Computed values

BLYP gives Na3VB6O13 (space group #19) (remark: it relaxed far from the starting structure) a unit-cell parameter a of 7.820 Å, a b of 10.448 Å and a lattice parameter c of 13.049 Å. Experimentally, it has a = 7.736, b = 10.188, c = 12.57 Å (273 K, diffraction, on the paper's own axes).
AM05 gives Sr-åkermanite (Sr2MgSi2O7) (space group #113) a computed energy band gap of 4.7 eV. In experiments on it, the optical gap is 7.0 eV (roughly, between 10 K and room temperature, from the excitation spectra of Eu²⁺).
B3LYP gives cubic Laves phase HoIr2 a unit-cell parameter a of 7.594 Å. As measured, it has a = 7.49 Å (C15 Cu2Mg type).
vdW-DF2 predicts that rock-salt TmAs has an enthalpy of formation of -1.5 eV per atom. As measured, it has a formation enthalpy of -72.8 kcal/mol (NaCl structure).
DFT (r2SCAN) gives SrSn2Se4 (space group Fdd2) (remark: it relaxed far from the starting structure) an atomic volume of 31 A^3/atom. In the lab, SrSn2Se4 (Fdd2) shows a volume of 28.99 Å³/atom (293 K, diffraction).
r2SCAN+rVV10 predicts that huntite-type GdFe3(BO3)4 (remark: in its own antiferromagnetic order) has a total magnetic moment per atom of 0.0 μB per atom.
BEEF-vdW predicts that 211 MAX phase Nb2AlC has a C33 of 297 GPa, a C44 of 141 GPa and a C66 of 109 GPa.
r2SCAN0 gives Ce3Ga3Ge2O10S3 (space group #190) a computed energy band gap of 4.5 eV.
r2SCAN+D3 gives wolframite-type ZnWO4 an atomic volume of 11 A^3/atom. In experiments on ZnWO4 (P2/c), the volume is 11.03 Å³/atom (diffraction).
DFT (PBE) gives the Mn-Sn compound MnSn2 (space group #140) an atomic volume of 20 A^3/atom. In the lab, it shows a volume of 20.13 Å³/atom (diffraction).
r2SCAN+rVV10 gives ThOTe (space group #129) a computed E_g (direct) of 0.59 eV. Experiment gives it an optical gap of 1.45 eV (at an unstated temperature, by optical absorption, on a single crystal).
RPBE predicts that rock-salt YSb (space group #225) has a unit-cell parameter a of 6.263 Å. In experiments on it, a = 6.163 Å (rock salt, powder XRD refinement).
DFT (PBE) predicts that 1T-PtS2 (remark: it relaxed far from the starting structure; without LO-TO splitting) has a highest-frequency Γ mode without LO–TO splitting of 324 cm-1. When PtS2 (P-3m1) is measured, the highest zone-centre phonon is 343 cm⁻¹ (film, Raman).
DFT (PBE) predicts that coulsonite (FeV2O4) has an enthalpy of formation of -1.9 eV per atom.
r2SCAN+rVV10 with independent particles and HSE06's gap, where absorption reaches 1 per μm predicts that HgCl (space group I4/mmm) (on the r2SCAN+rVV10 structure) (remark: by direct transitions alone, 0.63 eV above the indirect gap) has a computed E_g (optical) of 3.93 eV. As measured, it has a band gap of 3.5 eV.
DD-RSH-CAM with spin-orbit coupling predicts that KH3Se2O6 (space group #60) (geometry optimized at the r²SCAN+rVV10 level) has a computed E_g (direct) of 8.28 eV. In experiments on KH3Se2O6 (Pbcn), the optical gap is 4.9 eV (single crystal, 298 K, approximate value, optical absorption edge).
LAK gives ilmenite FeTiO3 a rigidity modulus μ of the isotropic aggregate of 74.8 GPa, an E_iso of 199 GPa, a polycrystalline Poisson's ratio ν of 0.331, a C11 of 345 GPa, a C12 of 151 GPa and a C13 of 133 GPa.
PBE0 predicts that Cu3N (space group Pm-3m) has a unit-cell parameter a of 3.819 Å. Measurements on Cu3N (Pm-3m) find a = 3.807 Å (ReO3 type).
optB88-vdW gives Sr2CdGe2OS6 (space group #113) a unit-cell parameter a of 9.674 Å and a lattice parameter c of 6.229 Å. When it is measured, a = 9.573 Å (tetragonal).
PBE+D3 predicts that millerite (NiS) (remark: D3 may have made this false) has a spin moment per Ni atom of 0.00 μB. As measured, NiS (hexagonal, P63/mmc) has an ordered moment of 1.7 μB (for Ni, neutron diffraction).
r2SCAN+D4 gives CsSbSe2 (space group #14) an enthalpy of formation of -0.8 eV per atom.
revPBE gives modified-fluorite RuO2 an enthalpy of formation of -0.8 eV per atom. As measured, RuO2 (P42/mnm) has a formation enthalpy of -305 kJ/mol.
HSEsol gives K4Ge(P2S6)2 (space group #15) an atomic volume of 26 A^3/atom. In experiments on it, the volume is 25.91 Å³/atom (293 K, diffraction).
RPBE predicts that cesium magnesium tin selenide (Cs2MgSn3Se8) (space group #19) (remark: it relaxed far from the starting structure) has a unit-cell parameter a of 8.256 Å, a b of 15.140 Å and a lattice parameter c of 19.374 Å. Experimentally, it has a = 7.905, b = 12.766, c = 18.474 Å (293 K, diffraction, on the paper's own axes).
LC-ωPBE predicts that monoclinic NiP2 (space group #15) (based on the r2SCAN crystal structure) has a computed energy band gap of 5.2 eV. Experimentally, NiP2 (C2/c) has a band gap of 0.5 eV (monoclinic, polycrystal, thermal gap extrapolated to 0 K, resistivity vs temperature).
r2SCAN+D3 gives NaCl-type TbN a rigidity modulus μ of the isotropic aggregate of 132 GPa, an E_iso of 317 GPa, a polycrystalline Poisson's ratio ν of 0.198, a C11 of 365 GPa, a C12 of 80.4 GPa and a C13 of 80.4 GPa.
rVV10 predicts that thallium tin sulfide (Tl2SnS3) (space group #12) has an atomic volume of 28 A^3/atom. Experimentally, it has a volume of 27.15 Å³/atom (diffraction).
rVV10 predicts that cubic Laves phase NbCr2 has a C33 of 306 GPa, a C44 of 73.2 GPa and a C66 of 73.2 GPa.
BLYP predicts that CaFeSi2O6 (space group #15) (remark: in its own antiferromagnetic order) has a total magnetic moment per atom of 0.0 μB per atom.
revPBE+D3 predicts that cubic SrGeO3 has a unit-cell parameter a of 3.828 Å.
r2SCANh gives LiI (space group Fm-3m) a unit-cell parameter a of 6.019 Å. Measurements on it find a = 6 Å (rock salt, X-ray diffraction).
DFT (PBE) gives the Pt-Hg compound PtHg2 (space group #123) a unit-cell parameter a of 4.831 Å and a lattice parameter c of 2.972 Å. In experiments on it, a = 4.68, c = 2.91 Å.